r2SCAN run on KCaSbI6 [P312], (11-20) surface, 7.8 Å film finished: calculated electronic band gap = 2.54 eV
HSEsol+SOC run on tetragonal Ti₂MoAl [P4/mmm], (110) slab, 6.8 Å film finished: calculated electronic band gap = 0.00 eV
HSE06 run on orthorhombic Sr₂HfS₄ [Pbam], (100) slab, 10.9 Å film finished: calculated electronic band gap = 2.35 eV
HSE06 run on monoclinic ZrCoSi [P2₁/m], (010) slab, 5.7 Å film finished: calculated electronic band gap = 0.00 eV
HISS run on Mg3HfAu4 [P4/mmm], (110) surface, 11.4 Å film finished: calculated electronic band gap = 0.00 eV
PBEsol run on rhombohedral Cr₂AlC (chromium aluminum carbide) [R3̄m], (112̄0) slab, 4.2 Å film finished: calculated electronic band gap = 0.00 eV [experiment: bulk Cr2AlC (P63/mmc): band gap = 0 eV (a metal, no gap)]
r2SCAN+D3(BJ) run on monoclinic Bi₂Sb₂STe₅ [P2/m] finished: calculated electronic band gap = 0.33 eV
HSE06 run on Mn2FeGa [Fm-3m] finished: calculated electronic band gap = 0.00 eV
HSE06 run on Nb2Mo2CN3 [P2/m], (110) surface, 5.1 Å film finished: calculated electronic band gap = 0.00 eV
HSE06 run on YAgSn, (101̄0) surface slab, about 8 Å thick finished: calculated electronic band gap = 0.00 eV
SCAN+rVV10 run on rhombohedral Ni₃Ag₃Sn₂ [R3̄m] finished: calculated electronic band gap = 0.00 eV
HISS run on tetragonal Cd₂SSe [I4̄2d], (110) slab, 4.2 Å film finished: calculated electronic band gap = 3.28 eV